Relaxed structures from a DFT study of Sr on Nb's site in LiNbO3 (R3c)

They can include metastable forms and reference structures, such as a clean host or a free molecule. Learned potentials proposed many of the starting structures, and made any amorphous part.

A periodic cell (Li38Nb37O114Sr, atomic moments summing to 0.9 μB), relaxed in r2SCAN with forces of up to 0.11 eV/Å left:
190
Lattice="7.7065 10.3818 4.6279 12.8441 -1.4831 -4.6279 -5.1376 11.8649 -4.6279" pbc="T T T"
Li 7.689 10.36 -9.094
O 8.469 8.857 -7.759
O 6.016 10.455 -7.737
O 8.617 11.743 -7.669
Li 5.125 8.815 -7.224
Li 10.278 8.925 -7.001
Li 7.673 13.285 -6.888
Nb 10.258 5.961 -6.198
Nb 2.597 10.395 -6.198
Nb 10.271 14.831 -6.207
Sr 7.628 10.213 -5.971
O 4.852 7.62 -5.471
O 6.122 8.38 -5.451
O 6.848 5.71 -5.392
O -0.905 10.214 -5.355
O 9.909 10.193 -5.377
O 12.166 11.945 -5.378
O 12.164 3.032 -5.335
O 9.286 4.567 -5.337
O 11.94 5.762 -5.336
O 9.54 7.478 -5.327
O 1.603 9.036 -5.323
O 11.821 9.047 -5.337
O 4.246 10.246 -5.258
O 1.885 11.94 -5.333
O 6.86 12.263 -5.277
O 4.133 13.515 -5.335
O 9.299 13.504 -5.296
O 11.958 14.686 -5.329
O 6.807 14.83 -5.285
O 9.615 16.402 -5.332
O 11.848 17.957 -5.339
Li 12.876 16.375 -4.76
Li -0.032 11.886 -4.654
Li 10.279 2.969 -4.584
Li 12.831 7.388 -4.551
Li 10.304 11.938 -4.577
Li 5.093 11.96 -4.587
Li 7.743 16.355 -4.566
Li 7.676 7.258 -4.55
Li 2.392 7.419 -4.476
Nb 12.828 13.245 -3.998
Nb 15.476 17.764 -3.963
Nb 10.274 0.004 -3.879
Nb 7.706 4.431 -3.901
Nb 12.832 4.447 -3.885
Nb -0.045 8.869 -3.942
Nb 7.633 13.307 -3.93
Nb -2.622 13.376 -3.895
Nb 2.582 13.367 -3.928
Nb 10.258 17.816 -3.903
Nb 10.284 8.901 -3.833
Nb 5.055 8.988 -3.741
O 8.487 8.82 -3.192
O 13.735 17.527 -3.165
O 3.568 3.131 -3.051
O 8.338 6.043 -3.061
O 3.24 6.056 -3.063
O 5.909 10.497 -3.052
O -1.537 12.001 -3.095
O 8.714 11.971 -3.065
O 13.62 14.812 -3.069
O 3.269 14.905 -3.05
O 0.977 16.437 -3.054
O 3.444 17.624 -3.074
O 8.575 -0.152 -3.013
O 5.828 1.564 -3.028
O 10.946 1.581 -3.014
O 8.682 3.1 -3.018
O 13.814 3.096 -2.996
O 6.019 4.301 -3.046
O 11.139 4.295 -3.038
O 13.538 5.985 -3.021
O 0.958 7.536 -3.021
O 11.295 7.5 -3.04
O -1.693 8.729 -3.026
O 13.733 8.727 -3.03
O 3.347 8.753 -3.026
O 0.663 10.439 -3.032
O 16.079 10.451 -3.041
O 3.576 12.006 -3.032
O 13.832 11.965 -3.049
O 0.9 13.197 -3.031
O 11.184 13.167 -3.042
O 16.302 13.174 -3.014
O -1.885 14.927 -3.027
O 8.359 14.98 -3.029
O 16.43 16.384 -3.049
O 6.089 16.493 -2.994
O 11.26 16.48 -2.972
O 8.588 17.672 -3.036
O 10.947 19.369 -3.025
O 6.028 7.58 -2.93
O 10.984 10.392 -2.903
O 6.013 13.252 -2.9
Li -0.009 14.863 -2.352
Li 7.712 1.5 -2.286
Li -0.022 5.931 -2.271
Li 5.1 5.933 -2.293
Li 10.246 5.937 -2.294
Li 15.42 5.943 -2.274
Li 2.526 10.42 -2.266
Li 10.228 14.848 -2.32
Li 15.514 14.795 -2.283
Li 5.13 14.888 -2.26
Li 7.687 19.291 -2.289
Li 7.726 10.433 -2.21
Li 12.864 10.37 -2.241
Nb 12.976 16.115 -1.801
Nb 0.009 11.863 -1.695
Nb -0.005 2.967 -1.578
Nb 5.135 2.985 -1.592
Nb 10.317 2.998 -1.573
Nb 2.525 7.407 -1.556
Nb 7.683 7.434 -1.595
Nb 12.851 7.426 -1.583
Nb 17.985 7.453 -1.593
Nb 5.126 11.936 -1.557
Nb 10.279 11.888 -1.574
Nb 15.417 11.865 -1.584
Nb 2.58 16.306 -1.623
Nb 7.721 16.271 -1.631
Nb 5.125 20.783 -1.606
O 4.152 1.634 -0.751
O 9.572 4.563 -0.755
O 9.382 7.306 -0.774
O 1.881 17.849 -0.806
O 4.153 19.358 -0.79
O 1.882 0.066 -0.72
O 1.694 2.808 -0.731
O 6.812 2.817 -0.711
O 4.454 4.553 -0.735
O 1.565 6.032 -0.698
O 6.731 6.09 -0.7
O 11.854 6.072 -0.71
O 4.217 7.264 -0.716
O 14.527 7.26 -0.71
O 1.843 8.956 -0.707
O 7.029 9.002 -0.73
O 12.173 8.969 -0.705
O 17.274 8.994 -0.745
O 4.133 10.507 -0.747
O 9.265 10.539 -0.706
O 14.407 10.509 -0.71
O 19.561 10.523 -0.697
O 1.646 11.68 -0.749
O 6.804 11.717 -0.697
O 11.941 11.728 -0.686
O 17.082 11.705 -0.728
O 4.409 13.411 -0.657
O 14.715 13.401 -0.706
O 9.595 13.455 -0.733
O 1.583 14.939 -0.745
O 6.701 14.975 -0.691
O 11.865 15.029 -0.73
O 4.245 16.128 -0.719
O 9.385 16.176 -0.712
O 7.044 17.886 -0.731
O 1.67 20.595 -0.736
Li 2.585 4.443 0.042
Li 7.714 4.474 0.007
Li 5.135 8.915 0.038
Li 10.279 8.928 0.033
Li 15.414 8.92 0.036
Li 2.562 13.348 0.045
Li 7.703 13.371 0.041
Li 5.162 17.781 -0.012
Li 12.84 13.367 0.064
Nb 5.118 5.947 0.726
Nb 10.268 5.957 0.7
Nb 2.565 10.384 0.712
Nb 7.696 10.407 0.737
Nb 12.851 10.394 0.739
Nb 10.261 14.867 0.717
Nb 5.143 14.86 0.752
O 3.454 5.781 1.607
O 5.808 7.498 1.58
O 10.943 7.512 1.557
O 3.553 9.03 1.582
O 8.681 9.035 1.593
O 13.824 9.043 1.634
O 6.011 10.237 1.589
O 11.157 10.223 1.595
O 8.394 11.949 1.6
O 6.131 13.484 1.611
O 8.602 14.678 1.599
O 5.831 16.384 1.614
Li 7.693 7.408 2.304
Li 10.287 11.897 2.345
Li 5.121 11.884 2.355

A periodic cell (Li38Nb37O114Sr, charge +2, atomic moments summing to 0.8 μB), relaxed in r2SCAN with forces of up to 0.11 eV/Å left:
190
Lattice="7.7065 10.3818 4.6279 12.8441 -1.4831 -4.6279 -5.1376 11.8649 -4.6279" pbc="T T T"
Li 7.704 10.343 -9.087
O 8.462 8.848 -7.733
O 6.046 10.452 -7.689
O 8.648 11.724 -7.658
Li 5.14 8.815 -7.195
Li 10.316 8.942 -7.218
Li 7.699 13.293 -6.963
Nb 10.251 5.946 -6.179
Nb 2.588 10.369 -6.183
Nb 10.266 14.808 -6.187
Sr 7.729 10.239 -5.959
O 4.907 7.628 -5.47
O 11.449 9.325 -5.475
O 10.151 10.046 -5.464
O 6.859 5.682 -5.382
O 6.18 8.393 -5.442
O 12.149 11.966 -5.392
O 6.805 12.329 -5.355
O 4.126 13.444 -5.366
O 12.163 3.006 -5.341
O 9.296 4.539 -5.324
O 11.94 5.754 -5.324
O 9.534 7.448 -5.27
O 1.574 9.011 -5.306
O -0.917 10.178 -5.345
O 1.855 11.907 -5.315
O 9.304 13.45 -5.299
O 6.804 14.599 -5.33
O 11.959 14.675 -5.324
O 9.591 16.367 -5.317
O 11.838 17.931 -5.335
O 4.231 10.215 -5.25
Li -0.08 11.879 -4.781
Li 12.878 16.356 -4.745
Li 10.28 2.91 -4.648
Li 5.076 11.897 -4.562
Li 10.35 11.908 -4.567
Li 7.728 16.319 -4.558
Li 7.654 7.237 -4.533
Li 12.92 7.244 -4.466
Li 2.374 7.401 -4.472
Nb 12.831 13.237 -3.986
Nb 2.661 13.372 -3.994
Nb 10.269 -0.058 -3.887
Nb 7.695 4.415 -3.914
Nb 12.848 4.404 -3.898
Nb -0.04 8.875 -3.91
Nb -2.614 13.4 -3.929
Nb 10.267 17.789 -3.888
Nb 15.472 17.75 -3.946
Nb 10.233 8.805 -3.753
Nb 7.709 13.363 -3.824
Nb 5.061 8.952 -3.739
O -1.496 12.016 -3.179
O 13.732 17.512 -3.16
O 10.945 1.551 -3.077
O 3.571 3.113 -3.071
O 6.016 4.278 -3.057
O 3.225 6.032 -3.072
O 11.296 7.438 -3.053
O 13.689 8.671 -3.068
O 8.449 8.783 -3.148
O 16.055 10.416 -3.053
O 5.909 10.491 -3.088
O 8.688 11.878 -3.148
O 13.819 11.942 -3.054
O 11.171 13.121 -3.05
O 0.905 13.282 -3.054
O 13.621 14.801 -3.064
O 3.282 14.885 -3.061
O 3.47 17.585 -3.073
O 8.572 -0.197 -3.004
O 5.813 1.531 -3.043
O 8.68 3.052 -3.022
O 13.82 3.064 -2.998
O 11.153 4.253 -3.021
O 13.541 5.946 -3.023
O 8.335 5.999 -3.043
O 0.941 7.513 -3.017
O -1.695 8.711 -3.008
O 3.345 8.719 -3.035
O 0.639 10.417 -2.965
O 3.571 11.999 -3.034
O 16.304 13.138 -3.02
O -1.878 14.926 -3.033
O 8.412 14.942 -3.034
O 0.992 16.436 -3.045
O 6.144 16.431 -3.049
O 16.431 16.373 -3.032
O 11.272 16.456 -2.966
O 8.591 17.645 -3.016
O 10.945 19.332 -3.004
O 6.026 7.544 -2.92
O 10.96 10.341 -2.928
O 6.052 13.223 -2.904
Li 7.669 1.446 -2.338
Li -0.034 5.907 -2.27
Li 5.085 5.903 -2.294
Li 10.252 5.886 -2.277
Li 15.423 5.908 -2.269
Li 12.859 10.328 -2.27
Li 2.531 10.374 -2.254
Li 10.271 14.838 -2.283
Li 15.523 14.764 -2.287
Li -0.025 14.949 -2.333
Li 5.146 14.87 -2.259
Li 7.693 19.286 -2.28
Li 7.698 10.396 -2.186
Nb 0.101 12.038 -1.837
Nb 12.981 16.103 -1.795
Nb 10.27 2.956 -1.667
Nb -0.02 2.932 -1.592
Nb 5.137 2.977 -1.609
Nb 2.534 7.374 -1.567
Nb 7.663 7.392 -1.569
Nb 12.873 7.391 -1.566
Nb 17.991 7.414 -1.586
Nb 10.285 11.849 -1.58
Nb 15.411 11.831 -1.586
Nb 5.121 11.9 -1.553
Nb 2.584 16.29 -1.612
Nb 7.689 16.313 -1.589
Nb 5.111 20.765 -1.605
O 4.136 1.622 -0.794
O 9.61 4.48 -0.756
O 9.384 7.246 -0.77
O 4.11 10.485 -0.753
O 9.585 13.414 -0.755
O 1.896 17.833 -0.796
O 4.146 19.344 -0.773
O 1.87 0.035 -0.716
O 1.692 2.793 -0.749
O 6.821 2.796 -0.736
O 4.456 4.53 -0.733
O 1.562 6.004 -0.701
O 6.72 6.047 -0.686
O 11.859 6.021 -0.731
O 4.216 7.236 -0.712
O 14.535 7.243 -0.697
O 1.845 8.922 -0.716
O 12.158 8.929 -0.717
O 7.016 8.96 -0.715
O 17.279 8.962 -0.736
O 9.252 10.506 -0.723
O 14.39 10.473 -0.72
O 19.566 10.486 -0.699
O 1.585 11.645 -0.741
O 6.8 11.676 -0.701
O 11.928 11.688 -0.699
O 17.074 11.66 -0.744
O 4.418 13.384 -0.666
O 14.717 13.371 -0.709
O 1.587 14.922 -0.74
O 6.706 14.952 -0.703
O 11.856 15.014 -0.743
O 4.255 16.105 -0.719
O 9.373 16.151 -0.72
O 7.004 17.855 -0.702
O 1.67 20.577 -0.719
Li 2.589 4.427 0.031
Li 7.707 4.455 0.023
Li 10.268 8.902 0.037
Li 15.421 8.903 0.043
Li 7.697 13.34 0.042
Li 12.831 13.338 0.048
Li 5.131 17.767 0.027
Li 5.127 8.891 0.051
Li 2.567 13.325 0.061
Nb 5.106 5.926 0.734
Nb 10.287 5.932 0.702
Nb 2.549 10.344 0.711
Nb 7.692 10.374 0.74
Nb 12.852 10.352 0.735
Nb 10.247 14.839 0.705
Nb 5.142 14.843 0.75
O 3.448 5.752 1.617
O 5.801 7.478 1.587
O 10.952 7.466 1.569
O 3.54 9.012 1.593
O 8.687 8.996 1.584
O 13.823 9.013 1.638
O 6.007 10.206 1.594
O 11.155 10.183 1.589
O 8.396 11.919 1.593
O 6.134 13.455 1.603
O 8.597 14.647 1.59
O 5.819 16.361 1.631
Li 7.699 7.382 2.307
Li 5.107 11.853 2.34
Li 10.294 11.875 2.315

A periodic cell (Li16Nb15O48Sr, charge +1), relaxed in r2SCAN with forces of up to 0.43 eV/Å left:
80
Lattice="-5.1376 -8.8986 0 -10.2753 0 0 -5.1376 -2.9662 -9.2559" pbc="T T T"
Li -12.815 -7.402 -9.138
Li -15.292 -2.966 -9.095
Nb -17.915 -10.317 -8.646
Nb -12.702 -10.358 -8.512
Nb -15.36 -5.885 -8.468
Nb -10.252 -5.881 -8.546
O -9.308 -10.465 -7.859
O -11.76 -2.824 -7.804
O -17.232 -8.818 -7.695
O -9.225 -7.264 -7.725
O -14.629 -4.39 -7.71
O -14.483 -10.411 -7.643
O -14.366 -7.244 -7.589
O -11.91 -6.107 -7.627
O -6.819 -6.08 -7.597
O -9.581 -4.379 -7.618
O -6.795 -2.834 -7.596
O -12.061 -8.842 -7.547
Li -10.13 -8.823 -7.27
Li -12.795 -4.418 -7.137
Li -15.37 -8.778 -6.903
Li -7.64 -4.398 -6.852
Nb -10.201 -2.752 -6.439
Nb -7.658 -7.356 -6.311
Nb -12.775 -7.364 -6.144
Sr -5.006 -2.791 -5.938
O -8.724 -8.951 -5.524
O -11.623 -4.02 -5.45
O -12.928 -3.277 -5.433
O -16.011 -10.255 -5.346
O -13.834 -8.712 -5.312
O -16.336 -7.611 -5.316
O -11.097 -7.491 -5.256
O -8.521 -6.065 -5.268
O -6.341 -4.566 -5.278
O -8.754 -3.271 -5.331
O -13.512 -5.86 -5.249
Li -15.427 -5.952 -4.642
Li -8.129 -1.599 -4.645
O -11.511 -9.982 -4.537
Li -12.612 -1.493 -4.512
Li -10.255 -5.92 -4.432
Nb -9.928 -8.771 -4.013
Nb -15.384 -8.835 -3.885
Nb -7.63 -4.56 -3.933
Nb -12.863 -4.516 -3.723
O -11.806 -9.266 -3.238
O -4.028 -1.406 -3.15
O -9.465 -4.689 -3.055
O -4.349 -4.529 -3.057
O -6.791 -9.089 -3.021
O -14.696 -7.301 -3.034
O -11.807 -5.88 -3.041
O -7.074 -3.016 -2.962
O -9.257 -1.355 -3.045
O -9.463 -7.36 -2.931
O -6.741 -5.902 -2.914
O -12.116 -2.979 -2.913
Li -12.802 -7.4 -2.28
Li -10.252 -3.003 -2.329
Li -5.143 -2.877 -2.265
Li -7.649 -7.438 -2.167
Nb -5.151 -5.904 -1.584
Nb -7.722 -1.585 -1.611
Nb -10.175 -5.823 -1.539
Nb -2.516 -1.46 -1.546
O -13.417 -8.833 -0.867
O -11.229 -7.284 -0.848
O -13.685 -6.031 -0.815
O -6.002 -1.683 -0.759
O -8.371 -8.82 -0.702
O -6.072 -7.31 -0.66
O -10.952 -4.358 -0.655
O -5.816 -4.405 -0.661
O -8.687 -2.891 -0.683
O -3.562 -2.816 -0.722
O -11.137 -1.631 -0.671
O -8.536 -6.054 -0.648
Li -10.3 -8.863 -0.191
Li -2.555 -4.404 -0.01

A periodic cell (Li16Nb15O48Sr, charge +1), relaxed in r2SCAN with forces of up to 0.34 eV/Å left:
80
Lattice="-5.1376 -8.8986 0 -10.2753 0 0 -5.1376 -2.9662 -9.2559" pbc="T T T"
Nb -17.921 -10.369 -8.64
Nb -10.284 -5.888 -8.604
Nb -12.895 -10.396 -8.55
Nb -15.387 -5.855 -8.503
O -9.37 -10.478 -7.978
O -7.01 -3.017 -7.866
O -9.239 -7.258 -7.785
O -14.616 -10.549 -7.702
O -17.308 -8.861 -7.651
O -14.42 -7.327 -7.66
O -11.965 -6.21 -7.732
O -11.897 -2.883 -7.702
O -6.819 -6.126 -7.621
O -14.634 -4.439 -7.643
O -9.651 -4.411 -7.636
O -12.072 -9.066 -7.417
Li -10.159 -8.832 -7.438
Li -15.463 -8.911 -6.972
Li -12.79 -4.505 -7.016
Li -7.76 -4.49 -6.897
Nb -12.952 -7.382 -6.287
Nb -7.74 -7.383 -6.322
Nb -10.325 -2.912 -6.282
Sr -5.386 -2.661 -6.262
O -8.947 -8.864 -5.531
O -16.104 -10.278 -5.379
O -13.55 -5.847 -5.376
O -11.471 -4.212 -5.374
O -8.695 -3.165 -5.356
O -13.855 -8.764 -5.334
O -16.424 -7.637 -5.312
O -11.211 -7.387 -5.331
O -8.564 -6 -5.343
O -6.362 -4.571 -5.331
O -3.459 -2.796 -4.862
Li -7.606 -10.064 -4.73
Li -10.334 -5.653 -4.671
Li -5.164 -5.899 -4.628
Li -7.999 -1.535 -4.485
Nb -10.283 -8.497 -4.071
Nb -7.64 -4.555 -3.973
O -4.534 -2.317 -3.963
Nb -15.418 -8.876 -3.927
Nb -12.799 -4.49 -3.813
O -11.849 -9.231 -3.289
O -4.058 -1.226 -3.158
O -11.827 -5.899 -3.053
O -9.471 -4.688 -3.071
O -4.266 -4.722 -3.076
O -7.065 -2.954 -3.077
O -9.295 -1.37 -3.064
O -6.818 -9.136 -3.044
O -14.721 -7.381 -3.038
O -9.465 -7.343 -2.959
O -6.751 -5.885 -2.964
O -12.12 -3.021 -2.829
Li -12.815 -7.442 -2.296
Li -10.204 -3.001 -2.348
Li -7.646 -7.45 -2.214
Li -5.226 -3.169 -2.244
Nb -7.692 -1.527 -1.676
Nb -5.131 -5.973 -1.605
Nb -10.23 -5.811 -1.578
Nb -2.47 -1.48 -1.545
O -13.45 -8.83 -0.887
O -8.455 -8.836 -0.855
O -11.246 -7.281 -0.813
O -13.692 -6.063 -0.811
O -5.818 -4.413 -0.751
O -3.587 -2.813 -0.77
O -6.011 -1.676 -0.782
O -6.15 -7.313 -0.712
O -8.581 -6.052 -0.672
O -10.971 -4.359 -0.674
O -8.696 -2.833 -0.735
O -11.107 -1.602 -0.647
Li -10.292 -8.865 -0.116
Li -7.68 -4.392 -0.094
Li -2.592 -4.425 -0.056
Li -15.319 -8.829 -0.042

A periodic cell (Li16Nb15O48Sr, charge +3), relaxed in HSE06 with forces of up to 0.17 eV/Å left:
80
Lattice="-5.1376 -8.8986 0 -10.2753 0 0 -5.1376 -2.9662 -9.2559" pbc="T T T"
Li -5.151 -2.968 -9.148
Nb -18.027 -10.433 -8.615
Nb -12.788 -10.38 -8.612
Nb -15.45 -5.876 -8.616
Nb -10.281 -5.926 -8.46
O -14.524 -10.527 -7.675
O -9.323 -10.458 -7.732
O -17.28 -8.857 -7.678
O -12.267 -8.837 -7.747
O -14.463 -7.305 -7.672
O -6.775 -6.196 -7.745
O -14.69 -4.496 -7.74
O -11.811 -2.758 -7.742
O -6.839 -2.833 -7.737
O -9.266 -7.199 -7.541
O -11.894 -6.185 -7.548
O -9.695 -4.414 -7.541
Li -10.325 -8.852 -7.166
Li -7.726 -4.501 -7.167
Li -12.796 -4.437 -7.17
Li -15.423 -8.897 -6.983
Nb -7.602 -7.626 -6.362
Nb -13.097 -7.408 -6.356
Nb -10.157 -2.754 -6.356
Sr -5.144 -2.962 -6.037
O -11.189 -9.563 -5.413
O -11.256 -8.107 -5.441
O -7.91 -5.679 -5.443
O -6.681 -4.896 -5.416
O -11.677 -4.014 -5.441
O -12.972 -3.343 -5.415
O -16.058 -10.3 -5.339
O -13.898 -8.748 -5.343
O -8.657 -8.681 -5.284
O -16.322 -7.658 -5.335
O -13.488 -5.967 -5.285
O -8.712 -3.141 -5.284
Li -15.466 -6.081 -4.557
Li -17.839 -10.337 -4.549
Li -12.962 -10.27 -4.548
Li -10.3 -5.92 -4.356
Nb -15.42 -8.893 -3.882
Nb -10.2 -8.885 -3.744
Nb -12.888 -4.523 -3.74
Nb -7.766 -4.379 -3.745
O -9.565 -7.272 -3.105
O -11.81 -5.882 -3.103
O -9.479 -4.635 -3.106
O -4.365 -4.61 -3.128
O -6.966 -2.821 -3.122
O -4.114 -1.463 -3.132
O -6.792 -9.178 -3.029
O -14.836 -7.337 -3.026
O -9.227 -1.285 -3.024
O -11.812 -9.057 -2.872
O -6.814 -5.691 -2.871
O -12.229 -3.048 -2.869
Li -12.855 -7.434 -2.332
Li -7.699 -7.401 -2.338
Li -10.301 -2.956 -2.335
Li -5.146 -2.965 -2.187
Nb -10.287 -5.932 -1.561
Nb -5.145 -5.922 -1.563
Nb -7.712 -1.487 -1.567
Nb -2.587 -1.48 -1.561
O -8.434 -8.851 -0.786
O -11.281 -7.255 -0.758
O -13.743 -6.08 -0.786
O -8.639 -6.135 -0.761
O -10.929 -4.402 -0.764
O -8.687 -2.863 -0.789
O -13.509 -8.858 -0.712
O -6.136 -7.262 -0.714
O -3.603 -2.759 -0.653
O -11.213 -1.671 -0.709
O -5.742 -4.413 -0.648
O -6.107 -1.728 -0.643
Li -10.351 -8.882 -0.058
Li -7.693 -4.507 -0.061
Li -12.808 -4.401 -0.065

A periodic cell (Li16Nb15O48Sr, charge +2, net moment 1 μB), relaxed in HSE06 with forces of up to 0.13 eV/Å left:
80
Lattice="-5.1376 -8.8986 0 -10.2753 0 0 -5.1376 -2.9662 -9.2559" pbc="T T T"
Li -12.821 -7.433 -9.233
Li -5.151 -3.034 -9.164
Nb -18.023 -10.43 -8.625
Nb -12.747 -10.363 -8.589
Nb -15.372 -5.968 -8.604
Nb -10.266 -5.933 -8.491
O -6.754 -6.204 -7.769
O -14.659 -4.496 -7.827
O -6.822 -2.852 -7.754
O -11.79 -2.762 -7.767
O -14.492 -10.52 -7.666
O -9.291 -10.462 -7.71
O -17.241 -8.867 -7.699
O -12.203 -8.857 -7.675
O -14.373 -7.282 -7.669
O -9.253 -7.206 -7.582
O -11.906 -6.161 -7.629
O -9.683 -4.416 -7.569
Li -7.707 -4.52 -7.224
Li -12.778 -4.437 -7.239
Li -15.334 -8.851 -6.979
Li -10.288 -8.882 -6.96
Nb -7.572 -7.619 -6.405
Nb -10.154 -2.756 -6.378
Nb -12.916 -7.393 -6.231
Sr -5.102 -3.082 -6.065
O -7.906 -5.692 -5.467
O -11.671 -4.015 -5.457
O -16.044 -10.297 -5.354
O -11.126 -9.891 -5.362
O -16.303 -7.661 -5.358
O -6.684 -4.906 -5.433
O -12.954 -3.328 -5.444
O -13.861 -8.723 -5.333
O -8.658 -8.65 -5.339
O -11.221 -7.655 -5.32
O -13.534 -5.921 -5.298
O -8.726 -3.161 -5.291
Li -17.865 -10.305 -4.569
Li -12.919 -10.299 -4.594
Li -15.463 -6.092 -4.563
Li -10.382 -6.063 -4.415
Nb -15.412 -8.895 -3.9
Nb -10.274 -8.868 -3.843
Nb -12.894 -4.515 -3.757
Nb -7.784 -4.401 -3.762
O -4.141 -1.404 -3.174
O -6.79 -9.163 -3.05
O -9.579 -7.294 -3.084
O -11.847 -5.858 -3.072
O -9.493 -4.662 -3.127
O -4.372 -4.597 -3.136
O -6.992 -2.853 -3.117
O -14.835 -7.337 -3.035
O -9.243 -1.294 -3.042
O -11.861 -9.058 -2.9
O -6.818 -5.715 -2.893
O -12.239 -3.03 -2.899
Li -7.717 -7.433 -2.356
Li -12.857 -7.424 -2.326
Li -10.314 -2.968 -2.318
Li -5.14 -2.932 -2.225
Nb -10.253 -5.959 -1.578
Nb -5.151 -5.917 -1.576
Nb -7.706 -1.479 -1.593
Nb -2.575 -1.464 -1.58
O -8.408 -8.842 -0.778
O -11.272 -7.261 -0.776
O -13.747 -6.082 -0.789
O -10.904 -4.412 -0.784
O -8.688 -2.867 -0.826
O -13.511 -8.856 -0.721
O -6.121 -7.262 -0.713
O -8.622 -6.126 -0.731
O -5.754 -4.412 -0.674
O -3.619 -2.759 -0.694
O -11.232 -1.693 -0.73
O -6.105 -1.714 -0.676
Li -10.329 -8.883 -0.096
Li -12.79 -4.379 -0.114

A periodic cell (Li16Nb15O48Sr, charge +1), relaxed in HSE06 with forces of up to 0.12 eV/Å left:
80
Lattice="-5.1376 -8.8986 0 -10.2753 0 0 -5.1376 -2.9662 -9.2559" pbc="T T T"
Li -12.836 -7.42 -9.205
Li -15.433 -3.07 -9.158
Nb -18.031 -10.437 -8.619
Nb -12.729 -10.346 -8.57
Nb -15.364 -6.002 -8.63
Nb -10.265 -5.94 -8.495
O -14.661 -4.508 -7.876
O -6.766 -6.214 -7.784
O -6.821 -2.855 -7.752
O -11.783 -2.764 -7.769
O -14.482 -10.514 -7.654
O -9.288 -10.477 -7.694
O -17.237 -8.877 -7.701
O -14.369 -7.277 -7.687
O -11.928 -6.142 -7.663
O -12.191 -8.854 -7.626
O -9.267 -7.214 -7.585
O -9.681 -4.419 -7.569
Li -7.702 -4.53 -7.246
Li -12.796 -4.432 -7.23
Li -15.292 -8.829 -6.969
Li -10.318 -8.939 -6.872
Nb -7.565 -7.615 -6.42
Nb -10.15 -2.756 -6.379
Nb -12.855 -7.336 -6.185
Sr -5.096 -3.15 -6.057
O -7.926 -5.706 -5.468
O -11.673 -4.002 -5.458
O -12.946 -3.297 -5.455
O -16.032 -10.29 -5.354
O -16.301 -7.659 -5.37
O -6.707 -4.917 -5.44
O -11.009 -10.018 -5.286
O -13.833 -8.691 -5.323
O -8.658 -8.626 -5.344
O -11.237 -7.45 -5.306
O -13.597 -5.854 -5.314
O -8.724 -3.161 -5.291
Li -17.864 -10.295 -4.551
Li -12.836 -10.281 -4.638
Li -15.469 -6.098 -4.566
Li -10.364 -6.057 -4.385
Nb -10.333 -8.956 -3.952
Nb -15.392 -8.896 -3.907
Nb -12.913 -4.511 -3.766
Nb -7.79 -4.404 -3.76
O -6.771 -9.145 -3.051
O -9.626 -7.29 -3.079
O -9.497 -4.656 -3.135
O -4.388 -4.579 -3.123
O -6.996 -2.876 -3.09
O -4.109 -1.353 -3.102
O -14.828 -7.329 -3.034
O -11.887 -5.838 -3.045
O -9.253 -1.302 -3.046
O -11.907 -9.072 -2.927
O -6.824 -5.731 -2.898
O -12.255 -3.02 -2.915
Li -7.767 -7.448 -2.402
Li -12.851 -7.433 -2.326
Li -10.339 -2.985 -2.3
Li -5.132 -2.905 -2.227
Nb -10.231 -6.022 -1.606
Nb -5.157 -5.917 -1.577
Nb -7.703 -1.471 -1.604
Nb -2.595 -1.446 -1.586
O -11.28 -7.277 -0.769
O -13.757 -6.082 -0.78
O -10.884 -4.434 -0.812
O -8.685 -2.868 -0.845
O -11.237 -1.707 -0.757
O -13.52 -8.854 -0.72
O -8.396 -8.835 -0.748
O -6.108 -7.258 -0.694
O -8.61 -6.138 -0.715
O -5.763 -4.414 -0.672
O -3.623 -2.76 -0.687
O -6.101 -1.705 -0.687
Li -12.766 -4.38 -0.15
Li -10.325 -8.889 -0.105

A periodic cell (Li16Nb15O48Sr, net moment 1 μB), relaxed in HSE06 with forces of up to 0.14 eV/Å left:
80
Lattice="-5.1376 -8.8986 0 -10.2753 0 0 -5.1376 -2.9662 -9.2559" pbc="T T T"
Li -12.838 -7.437 -9.228
Li -10.293 -2.961 -9.24
Li -5.212 -3.034 -9.148
Nb -18.04 -10.47 -8.584
Nb -15.363 -5.998 -8.616
Nb -12.854 -10.358 -8.535
Nb -10.28 -5.938 -8.504
O -6.781 -6.222 -7.787
O -14.678 -4.518 -7.835
O -6.837 -2.863 -7.806
O -9.318 -10.461 -7.696
O -17.248 -8.9 -7.677
O -14.394 -7.297 -7.687
O -11.934 -6.135 -7.665
O -11.833 -2.799 -7.687
O -14.511 -10.595 -7.633
O -12.218 -8.853 -7.632
O -9.277 -7.214 -7.589
O -9.657 -4.412 -7.627
Li -7.72 -4.53 -7.268
Li -15.301 -8.912 -6.954
Li -12.844 -4.443 -7.003
Li -10.34 -8.932 -6.887
Nb -7.571 -7.614 -6.42
Nb -12.856 -7.355 -6.199
Nb -10.246 -2.914 -6.227
Sr -5.213 -3.122 -6.069
O -7.94 -5.712 -5.46
O -16.309 -7.666 -5.362
O -13.58 -5.851 -5.362
O -6.712 -4.939 -5.449
O -13.237 -3.153 -5.375
O -16.027 -10.321 -5.325
O -11.045 -9.986 -5.271
O -13.847 -8.692 -5.316
O -8.675 -8.612 -5.341
O -11.245 -7.447 -5.308
O -11.317 -4.25 -5.325
O -8.666 -3.143 -5.282
Li -12.868 -10.28 -4.63
Li -7.642 -10.299 -4.574
Li -15.436 -6.082 -4.57
Li -10.454 -5.93 -4.449
Nb -15.4 -8.891 -3.901
Nb -10.347 -8.925 -3.94
Nb -12.864 -4.442 -3.842
Nb -7.78 -4.391 -3.754
O -4.332 -4.573 -3.159
O -9.644 -7.258 -3.089
O -9.459 -4.625 -3.084
O -6.983 -2.867 -3.074
O -4.125 -1.318 -3.09
O -6.775 -9.122 -3.047
O -14.82 -7.326 -3.034
O -11.893 -5.803 -3.03
O -9.254 -1.295 -3.034
O -11.922 -9.044 -2.908
O -6.807 -5.722 -2.908
O -12.228 -2.98 -2.906
Li -7.779 -7.422 -2.357
Li -12.87 -7.386 -2.323
Li -10.328 -2.976 -2.276
Li -5.11 -2.923 -2.242
Nb -10.276 -6.025 -1.612
Nb -5.158 -5.928 -1.57
Nb -7.697 -1.458 -1.591
Nb -2.594 -1.446 -1.59
O -8.404 -8.824 -0.767
O -13.761 -6.096 -0.764
O -10.893 -4.43 -0.806
O -8.688 -2.853 -0.828
O -13.538 -8.86 -0.696
O -11.289 -7.284 -0.732
O -6.126 -7.224 -0.693
O -8.639 -6.144 -0.721
O -5.761 -4.391 -0.692
O -3.617 -2.76 -0.702
O -11.24 -1.692 -0.74
O -6.098 -1.688 -0.684
Li -12.778 -4.386 -0.172
